Computed values

Compound & Symmetry & Case & Theory & Remark & Result & experimental value \\
\hline
ZrPtSi & No. 216 & - & HSE06@PBE & - & theoretical widest band gap in the vicinity of the Fermi level 1.619 eV; theoretical HOMO-LUMO gap 1.619 eV & - \\
GaAl$_{5}$P$_{3}$As$_{3}$ & No. 156 & substitutional Zn impurity at the Al site ($\mathrm{Zn_{Al}}$) (site 3 of 5), 1/20 substitution & WC & - & theoretical widest band gap in the vicinity of the Fermi level 0.963 eV; theoretical HOMO-LUMO gap 0.000 eV & - \\
LaScTa2O8 & Cm, no. 8 & neutral Cu_i, supercell size: 24 atoms & PBE & - & theoretical widest band gap in the vicinity of the Fermi level 2.389 eV; theoretical HOMO-LUMO gap 0.000 eV & - \\
GeBiSb3Te7 & P3m1 & - & PBE & - & theoretical widest band gap in the vicinity of the Fermi level 0.214 eV; theoretical HOMO-LUMO gap 0.214 eV & - \\
Si$_{2}$CO$_{6}$ & No. 5 & substitutional B impurity at the C site ($\mathrm{B_{C}}$), 1/6 substitution & r²SCAN+D4 & doubtful: the cell isn't fully relaxed & theoretical widest band gap in the vicinity of the Fermi level 6.807 eV; theoretical HOMO-LUMO gap 0.167 eV & - \\
SiGe$_{2}$N$_{4}$ & No. 122 & - & r2SCAN & - & theoretical widest band gap in the vicinity of the Fermi level 3.127 eV; theoretical HOMO-LUMO gap 3.127 eV & - \\
ordered Hf$_{0.5}$Ti$_{0.5}$O$_{2}$ & No. 113 & - & PBE & - & theoretical widest band gap in the vicinity of the Fermi level 2.266 eV; theoretical HOMO-LUMO gap 2.266 eV & Hf0.5Ti0.5O2 (orthorhombic, Pbcn): optical gap = 3.42 eV (film, annealed, indirect allowed transition, XPS Hf:Ti 0.38:0.62, optical absorption) \\
YNbO4 & P2/c & Mo substituting for Nb, 1 in 4 & PBE0@PBE & doubtful & theoretical widest band gap in the vicinity of the Fermi level 2.547 eV & undoped YNbO4 (monoclinic fergusonite, C2/c): band gap = 4.56 eV (powder, 300 K, diffuse reflectance) \\
CoAl2O4 & Fd-3m & neutral Al-on-Co antisite, 28-atom cell & AM05 & doubtful: the moment doesn't fit the electron count, so bands are partly filled on this k-mesh & theoretical widest band gap in the vicinity of the Fermi level 0.922 eV; theoretical HOMO-LUMO gap 0.000 eV & CoAl2O4 (Fd-3m): band gap = 3.9 eV (powder, nanostructure, diffuse reflectance) \\
ordered Ge$_{0.125}$Si$_{0.875}$ & No. 160 & neutral O at an interstitial site ($\mathrm{O_{i}}$), 32-atom simulation cell & HSE06 & - & theoretical widest band gap in the vicinity of the Fermi level 1.097 eV; theoretical HOMO-LUMO gap 1.097 eV & - \\
Li$_{2}$CoCl$_{4}$ & No. 65 & - & revTPSS & doubtful & theoretical widest band gap in the vicinity of the Fermi level 1.083 eV & - \\
Ti$_{2}$N$_{2}$O & No. 36 & - & HSE06 & - & theoretical widest band gap in the vicinity of the Fermi level 3.228 eV; theoretical HOMO-LUMO gap 3.228 eV & - \\
ordered Sn$_{0.2}$Si$_{0.8}$C & No. 160 & substitutional Ge impurity at the Si site ($\mathrm{Ge_{Si}}$) (site 4 of 4), 1/16 substitution & HSEsol & - & theoretical widest band gap in the vicinity of the Fermi level 1.877 eV; theoretical HOMO-LUMO gap 1.877 eV & - \\
TiSn$_{3}$S$_{8}$ & No. 166 & - & B3LYP & - & theoretical widest band gap in the vicinity of the Fermi level 1.796 eV; theoretical HOMO-LUMO gap 1.796 eV & - \\
LaYAl$_{2}$O$_{6}$ & No. 44 & - & PBE0@PBE & - & theoretical widest band gap in the vicinity of the Fermi level 6.723 eV; theoretical HOMO-LUMO gap 6.723 eV & - \\
YSc$_{2}$InN$_{4}$ & No. 25 & - & PBE & - & theoretical widest band gap in the vicinity of the Fermi level 0.752 eV; theoretical HOMO-LUMO gap 0.752 eV & - \\